K6NbTlAs4 (Pnma): theory against experiment

Volume
- lab: 31.54 Å³/atom (293 K, diffraction)
- calculated, r²SCAN+rVV10: 30.74 Å³/atom